DFT results

formula & space group & experiment & theory & volume per atom [Å³/atom] \\
\hline
AlB2-type zirconium diboride & - & volume = 10.18 Å³/atom (diffraction) & HSEsol & 10.0 \\
Li2ZnGe & F-43m & volume = 14.28 Å³/atom (diffraction) & LAK & 14.5 \\